{"formula": "Ba2InVO6", "sg": "P4/mmm", "xc": "r²SCAN", "V/N [Å3/atom]": 13.6}
{"formula": "Pb3WO5BrCl", "sg": "Cmcm", "case": "-2% (010) biaxial strain", "xc": "r²SCAN", "V/N [Å3/atom]": 18.9}
{"formula": "HfGeO4", "sg": "P-4m2", "case": "at 4 GPa", "xc": "PET-OMat-S+D3(BJ) (machine-learned potential)", "V/N [Å3/atom]": 10.4, "lab value": "HfGeO4 (I41/a) at ambient pressure: volume 10.34 Å³/atom (diffraction)"}
{"formula": "BaGeO3", "sg": "R32", "xc": "PBE+D3", "V/N [Å3/atom]": 14.9}
{"formula": "YGaN2", "sg": "P4/mmm", "case": "under an applied pressure of 3 GPa", "xc": "PET-OMAD-S (machine-learned potential)", "V/N [Å3/atom]": 12.2}
{"formula": "CsCl-type CsBr", "case": "under an applied pressure of 3 GPa", "xc": "SCAN", "V/N [Å3/atom]": 35.0}
{"formula": "TaSbO5", "sg": "I4mm", "case": "under an applied pressure of 10 GPa", "xc": "GGA-PBE", "V/N [Å3/atom]": 17.3}
{"formula": "C", "sg": "Fd-3m", "case": "+4.5% uniaxial strain along [001]", "xc": "non-SCC DFTB (tight binding)", "V/N [Å3/atom]": 5.9, "lab value": "unstrained C (Fd-3m): volume 5.67 Å³/atom (303 K, diffraction)"}